DFT results

At the DFT (PBEsol) level, SrPAs (Cmcm) shows a lowest optical phonon at the zone centre (negative if imaginary) of -343.7 cm⁻¹.

According to DFT (PBEsol), FeIr7 (Fm-3m, no. 225) (under 10 GPa pressure) (remark: not the ground state) has a lowest optical phonon at the zone centre (negative if imaginary) of 83.99 cm⁻¹.

At the SCAN level, B2NP (P3m1, no. 156) (under 8 GPa pressure) shows a volume of 8.5 Å³ per atom.

According to DFT (LDA), BeAu2SnS4 (I-4, no. 82) has a calculated band gap of 0.00 eV.

At the DFT (PBEsol) level, Ga2Al2AsSb3 (P3m1) shows a lowest optical phonon at the zone centre (negative if imaginary) of 38.10 cm⁻¹.

According to BEEF-vdW, Ga4N3As (P3m1, no. 156) has a density of states within about 0.2 eV of the Fermi level of 0.126 states/eV per atom.

According to DFT (PBEsol), SrCu2SiSe4 (I-42m, no. 121) (remark: without LO-TO splitting) has a highest zone-center phonon of 409 cm⁻¹.

At the HSE06+BSE level, NaH2I (Pmmn, no. 59) shows a binding energy of the lowest direct exciton of 0.976 eV, an energy of the lowest bright exciton of 4.054 eV and a refractive index at 589 nm with excitons of 1.804.

At the hybrid DFT (HSE06) level, W2PtPd3 (Pmm2, no. 25) shows a formation energy of -0.19 eV per atom.

According to DFT (LDA), Sc2InN (C2/m) has a density of states within about 0.4 eV of the Fermi level of 0.548 states/eV per atom.

According to DFT (PBEsol), ZnCN2 (zinc cyanamide) (R-3m, no. 166) has a volume of 10.5 Å³ per atom. Measurements on ZnCN2 (I-42d) find a volume of 13.16 Å³/atom (293 K, diffraction).

According to SOGGA, CuGe2As3 (Cm) has a calculated band gap of 0.00 eV.

According to PET-OMat-S (machine-learned potential), Ca2NiPd (Fm-3m) has a lowest optical phonon at the zone centre (negative if imaginary) of 73.20 cm⁻¹.

According to DFT (PBEsol), Ba2SrNAs (P4/mmm) has a formation energy of -0.82 eV per atom.

According to DFT (PBEsol), A15 Nb3Au (remark: without LO-TO splitting) has a highest zone-center phonon of 230 cm⁻¹.

According to PET-OMat-S (machine-learned potential), ordered Sn0.25Ge0.375Si0.375 (Cm, no. 8) has a formation energy of 0.08 eV per atom.

At the optB88-vdW level, CsGaS2 (I4/mcm) shows a calculated band gap of 2.64 eV.

At the DFT (LDA) level, Hf3SSe5 (P3m1) shows an electron effective mass of 0.45 electron masses.

At the vdW-DF-cx level, InHgF3 (Pm-3m, no. 221) shows a calculated band gap of 2.13 eV.

According to PET-MAD-S 1.6 (machine-learned potential), GaB3As4 (R3m, no. 160) (under 10 GPa pressure) has a lowest optical phonon at the zone centre (negative if imaginary) of 64.64 cm⁻¹.

At the MS1 level, PdPt2Pb2 (R-3m, no. 166) shows a density of states within about 0.2 eV of the Fermi level of 0.608 states/eV per atom.

According to DFT (PBEsol), TiB3 (C2/m, no. 12) has an electron-phonon coupling constant λ of 0.266 and an electrons' mean free path at 300 K of 15.53 nm.

According to DFT (PBEsol), AgCuCdSiTe4 (I-4) (+2% biaxial strain in the (110) plane, other dimensions held) has a lowest optical phonon at the zone centre (negative if imaginary) of 36.75 cm⁻¹.

At the hybrid DFT (HSE06) level, RuCoGa2 (P4/mmm) shows a formation energy of -0.30 eV per atom.